First-principles data

Compound & Space group & System & Method & Remark & Result & lab value \\
\hline
reaction ZrHF(g) → ZrF(g) + H(g) & - & - & PBE0-D3(BJ)//ωB97X-D3(BJ) & not checked against measurements; a ground state's spin is unsure & D_0 3.13 eV & - \\
gaseous Mo(CO)3(CNMe) & - & name: tricarbonyl(methyl isocyanide)molybdenum & ωB97X-D3(BJ) & - & ZPE 1.989 eV & - \\
a free-standing (112) film of 8 cation layers cut from tetragonal (P42/nmc) HfO2 & - & indexed on a 3.6 × 3.6 × 5.2 Å cell, with 1 × (O added as a peroxide) on each face per 36 Å² cell & r²SCAN+rVV10 & not checked against measurements & ⟨d$_{bond}$⟩ in cation layer 1 from the higher-E$_{vac}$ face 2.095 angstrom; ⟨d$_{bond}$⟩ in cation layer 2 from the higher-E$_{vac}$ face 2.102 angstrom; ⟨d$_{bond}$⟩ in cation layer 3 from the higher-E$_{vac}$ face 2.159 angstrom; ⟨d$_{bond}$⟩ in cation layer 4 from the higher-E$_{vac}$ face 2.126 angstrom; ⟨d$_{bond}$⟩ in cation layer 5 from the higher-E$_{vac}$ face 2.101 angstrom; ⟨d$_{bond}$⟩ in cation layer 6 from the higher-E$_{vac}$ face 2.170 angstrom & - \\
TaPd & P4/nmm & geometry optimized at the r²SCAN level & DFT (PBEsol) & - & G/A (ballistic) across (001) 0.476 ×10¹⁵ S/m²; G/A (ballistic) across (100) 0.739 ×10¹⁵ S/m²; G/A (ballistic) across (110) 0.688 ×10¹⁵ S/m²; G/A (ballistic) across (101) 0.683 ×10¹⁵ S/m²; G/A (ballistic) across (111) 0.672 ×10¹⁵ S/m² & - \\
amorphous SiO$_2$ with a methylated surface, used as a model of SiOCH, having 2.8 Si-CH$_3$ and 1.4 OH per square nanometer & - & reaction O-H* + Hf(NEtMe)4 → O-Hf(NEtMe)3* + HNEtMe (Hf(NEtMe)4 = tetrakis(ethylmethylamido)hafnium), at a gas pressure of 10 Pa, in a 1.45 nm² simulation cell & transition-state theory on r²SCAN+rVV10 & not checked against measurements; an upper limit; one patch of a glass that a learned potential made; the slab may have a lower form & Arrhenius activation energy for desorption of the gaseous product at 250 °C 0.92 eV; log10 of the prefactor of desorption of the gaseous product in s⁻¹ at 250 °C 17.5; 250 °C desorption rate constant of the gaseous product, as log10(k/s⁻¹) 8.7 & - \\
ligand redistribution MoO$_2$Br$_2$(g) + Al(CH$_3$)$_3$(g) → MoO$_2$(CH$_3$)Br(g) + Al(CH$_3$)$_2$Br(g) & - & - & ωB97X-D3(BJ) & - & Δ‡S at 298 K and 1 bar (singlet PES, referenced to separated reactants) -186.8 J/(mol K); zero-point vibrational energy contribution to the enthalpy of activation from separated reactants along the singlet path 5.6 kJ mol⁻¹ & - \\
7.5 F atoms per nm² between two MnP-type PtSi(010) crystals & - & bottom-to-top order, close-packed directions parallel & RPBE & the same calculation in r2SCAN missed its lab check; an idealized interface; the parted faces rebuild & work of separation along the weakest cleavage plane 0.34 J m⁻² & - \\
Pt5GaP & P4/mmm & - & r2SCAN meta-GGA & the lattice has imaginary phonons at 295 K in one or more functionals & cell length a 3.913 angstrom; c lattice constant 6.889 angstrom & a = 3.9, c = 6.856 Å (tetragonal 1-5-1 layered structure, 300 K, synchrotron powder XRD) \\
Y-doped wurtzite GaN with Y on 8.33% of cation sites & - & no applied stress, one quasirandom Ga$_{44}$Y$_4$N$_{48}$ supercell, single-domain homogeneous reversal by way of the h-BN-type structure & r²SCAN+rVV10 & - & V‡ per cation site 23.07 Å³; c/a at the transition state 1.400; calculated band gap (at the transition state) 1.77 eV & - \\
O vacancy with added 2 H near the interface of orthorhombic Hf0.5Zr0.5O2(100) on amorphous SiO2 & - & at a depth of 0.7 Å in orthorhombic Hf$_{0.5}$Zr$_{0.5}$O$_2$, measured from interface 1 & r2SCAN meta-GGA & one site in one model; this method missed its lab check & equilibrium O-H bond length, charge state +2 0.964 angstrom; O-H stretch harmonic vibrational frequency in the +2 charge state 3778 1/cm; anharmonically corrected O-H stretching frequency, q = +2 3604 1/cm; harmonic O-D stretching-mode wavenumber in the +2 charge state 2751 1/cm; O-D stretch frequency including anharmonicity, defect charge +2 2658 1/cm & - \\
gaseous SbOBr⁺ & - & doublet, cation of: bromooxoantimony & ωB97X-D3(BJ) & - & Sb–O separation 1.905 angstrom; Sb–Br separation 2.374 angstrom; angle between the Sb–Br and Sb–O bonds 92 degrees & - \\
gas-phase reaction TeH(SH) → Te + H2S & - & - & transition-state theory on ωB97M(2)//PBE0-D3(BJ) & not checked against measurements; the products need a change of spin & decadic logarithm of k∞ in s⁻¹ at a temperature of 200 °C -2.6; decadic logarithm of k∞ in s⁻¹ at a temperature of 300 °C 0.1; decadic logarithm of k∞ in s⁻¹ at a temperature of 400 °C 2.0 & - \\
beta-Si$_3$N$_4$ & - & iridium in an interstitial position, total spin moment of 2 μB in the +1 charge state and 1 μB in the 0 charge state & r2SCAN meta-GGA & such barriers missed their lab check, and real ones can be far lower & E$_b$ (Marcus), hole capture, q = 0 0.24 eV & - \\
bare Cu(111) & - & RuO4 adsorbed on a full inhibitor layer of HCOOH (bound by HCOOH → CHO2* + ½ H2; 6.7 per nm²), 1.48 nm² cell, gas at 10 Pa & transition-state theory on rev-vdW-DF2//r²SCAN+rVV10 & not checked against measurements; the inhibitors move aside, over an unknown barrier; with estimated vibrations & log10 θ$_{mol}$,eq (fractional, non-reactive) at 250 °C -4.2 & - \\
Ru$_2$Al$_3$ & I4/mmm & randomly located oxygen interstitial defects (O_i), c = 3.0/100 per lattice site & LDA on PBEsol geometries & - & electronic density of states at the Fermi energy, N(E$_F$) 0.27 states/(eV atom) & - \\
sinoite (Si$_2$ON$_2$) & - & gold in an interstitial position, under the most favourable growth conditions for the dopant, Δμ_Au = 0 eV relative to the elemental phase & r²SCAN with HSE06 band edges & a lower state may be missing; the defect may not keep this charge in a larger cell; an unsure finite-size correction; not checked against measurements & formation energy at the VBM for charge state +3 1.55 eV & - \\
gaseous CoI & - & name: cobalt monoiodide & r²SCAN-D4//ωB97X-D3(BJ) & not checked against measurements; a ground state's spin is unsure & adiabatic electron affinity 1.69 eV & - \\
Y$_3$Pd$_2$ & R-3 & geometry optimized at the r²SCAN level & HSE06 hybrid DFT & a lower, magnetic state may exist & v$_F$ (Fermi-surface average) 2.29 ×10⁵ m/s & - \\
transition state of the gas-phase reaction Ru(C2H5)Cp(CO)2 + cyclo[NHSiH2NHSiH2] → Ru(cyclo[NSiH2NHSiH2])Cp(CO)2 + C2H6 & - & singlet path; second reactant: a molecular model of a silazane ring of two Si; surface modeled: silicon nitride & ωB97X-D3(BJ) & - & magnitude of ν$_{imag}$ 1269 1/cm; Ru–H bond length (additional bond between the reactants) 1.79 angstrom; Mayer bond order of the additional Ru–H bond between the two reactants 0.25; q$_{Hirshfeld}$ (first reactant fragment) 0.19 e & - \\
W_3 on NH-terminated TiN(111), NH filling every site of the next N layer & - & most stable isomer not lying flat on the surface & r²SCAN+rVV10 & an idealized termination & closest W···W contact within the cluster 2.37 angstrom; shortest distance to a surface N atom 1.99 angstrom; net Bader charge of the cluster 1.70 e; m$_s$ of the cluster (Hirshfeld, net) 0.5 μ_B; energy to detach the cluster from the support with its shape held frozen (positive if bound) 7.16 eV & - \\
amorphous In-Ga-Zn oxide (In:Ga:Zn = 2:2:1) & - & In atom (with a share of the trapped electrons; neighbours O at 2.08, 2.28, 2.32 and 2.46 Å; nearest metal Zn at 2.61 Å; 3.8 Å from the defect) at interstitial H (charge -1; as a hydroxyl; nearest metals Zn at 2.4 Å, In at 2.7 Å, In at 2.8 Å, Ga at 2.9 Å and In at 3.1 Å) & LAK on r²SCAN geometries & such values missed their lab check, which had only other elements; a learned potential made the glass; metals trap two of the electrons, and in HSE06 such forms are almost never as stable as charge +1 & ¹¹⁵In quadrupole coupling C_Q (eQV_zz/h) -340 MHz; quadrupolar asymmetry parameter η$_Q$ 0.52 & - \\
oxygen interstitial (O_i) in amorphous In-Ga oxide with In:Ga = 3:1 & - & mean over 3 sites with 3 In around the defect's anion, Fermi level at the conduction band minimum, against ½O2 & HSE06 hybrid DFT & a learned potential made the glass; not checked against measurements, and a related check on crystals missed & E^f (q = -2) -0.31 eV & - \\
Re(0001) whose terrace holds 8.6 F atoms per nm² & - & etch step *ReO3 + *F → ReO3F(g) (the Re is an adatom, and takes F from the terrace), 1.05 nm² surface cell & r²SCAN+rVV10 & other bonds change too & ZPE correction to the activation energy -0.03 eV; ZPE correction to the reaction energy toward the non-interacting products -0.01 eV & - \\
the gas-phase dissociative ionization e⁻ + BH2Br → BH2⁺ + Br + 2 e⁻ & - & - & ωB97M-V//ωB97X-D3(BJ) & not checked against measurements & 0 K thermochemical threshold energy 12.70 eV & - \\